Compound	Symmetry	Case	Functional	Remark	Result	experiment
C₁₄H₈Se₂	Pbca, orthorhombic	at 2 GPa	r2SCAN+rVV10	-	volume 10.0 Å³ per atom	C14H8Se2 (Pbca) at ambient pressure: volume = 11.95 Å³/atom (293 K, diffraction)
CIN	R3m, rhombohedral	-	rVV10	-	volume 24.8 Å³ per atom	-
FeRh₅	P4/mmm, tetragonal	-	LDA	not the ground state	density of states within about 0.2 eV of the Fermi level 1.289 states/eV per atom; spin polarisation near the Fermi level 4.21 %; largest spin moment on one atom 2.334 μB	-
CdPb₂SSe₂	I4mm, tetragonal	-1.6% equibiaxial strain in (001)	PET-MAD-S 1.6 (machine-learned potential)	-	energy relative to the unstrained cell 5.137 meV/atom; mean in-plane stress, positive in tension -2.019 GPa	-
Si₂HCl₅	P2₁/c, monoclinic	-	PBE0	-	computed smallest direct gap 6.924 eV	-
FeCoAl4O8	F-43m	on the lattice of CdCoAl4O8	HLE17	-	magnetic moment 0.50 μB per atom	-
AlNi₅Se₂	I4/mmm, tetragonal	-	TASK	-	reflectance at 589 nm 57.47 %; refractive index at 589 nm 2.609; extinction coefficient at 589 nm 3.393; refractive index at 193 nm 1.891; extinction coefficient at 193 nm 1.385	-
cubic perovskite FeSrO₃	Pm3̄m, cubic	+1% equibiaxial strain in (111)	HSE	-	density of states within about 0.2 eV of the Fermi level 0.068 states/eV per atom; spin polarisation near the Fermi level 100 %; largest spin moment on one atom 3.702 μB	unstrained FeSrO3 (cubic perovskite, Pm-3m): ordered moment = 2.7 μB (for Fe, spiral order, near-stoichiometric oxygen)
Fe₃Co₁₃	Amm2, orthorhombic	-	vdW-DF2	doubtful: it includes the strain energy of another functional's geometry	formation energy 0.09 eV per atom	-
LaCdIn2Al4	P4/mmm	-1.5% uniaxial strain along [110]	GGA-PBEsol	-	density of states within about 0.2 eV of the Fermi level 0.352 states/eV per atom; energy relative to the unstrained cell 0.740 meV/atom; uniaxial stress, positive in tension -0.726 GPa	-
SrMnO3	R-3c	-	HISS	not the ground state; doubtful	magnetic moment 0.60 μB per atom	-
MgCaSb₂	I4/mmm, tetragonal	-	optB88-vdW	doubtful: it includes the strain energy of another functional's geometry	formation energy -0.70 eV per atom	-
CuCaCl₄	I4/mcm, tetragonal	-	HSE	-	magnetic moment 0.17 μB per atom	-
Cu₂Ni₃Ag	P3̄m1, trigonal	same cell size and shape as CoNi₃Cu₂	HSE	doubtful: the cell isn't fully relaxed	magnetic moment 0.43 μB per atom	-
NbTaCN	R3̄m, rhombohedral	+3.6% axial strain in the [0001] direction	GGA-PBEsol	-	volume 11.0 Å³ per atom	-
Cr₇Ge	I4/mmm, tetragonal	-	SOGGA11	doubtful: it includes the strain energy of another functional's geometry	formation energy 0.04 eV per atom	-
Li2MgCl2Br2	Cmmm	-	LDA	-	electron effective mass 0.31 electron masses	-
Al₂LuYO₆	P3̄m1, trigonal	-	LDA	-	electron effective mass 0.38 electron masses	-
CrAsS4	C2/m	started as C2/m (form 2)	LDA	-	density of states within about 0.2 eV of the Fermi level 0.588 states/eV per atom; spin polarisation near the Fermi level 42.20 %; largest spin moment on one atom 2.183 μB	-
InPd₄	Imma, orthorhombic	-	HSE	-	density of states within about 0.2 eV of the Fermi level 0.424 states/eV per atom	-
Al₄CO₄	Cmc2₁, orthorhombic	+1% axial strain in the [001] direction	r2SCAN+D4	doubtful	hole mass (harmonic mean over directions) 5.227 m_e	-
C4OS5	Pc	at 2 GPa	HSE06+D3	-	electron effective mass 1.35 electron masses	-
B₅NPAs₃	Imm2, orthorhombic	-	HSE	-	computed smallest direct gap 1.113 eV	-
RbHSe	P2₁/m, monoclinic	-	r²SCAN	-	lowest optical phonon at the zone centre (negative if imaginary) 29.55 cm⁻¹	-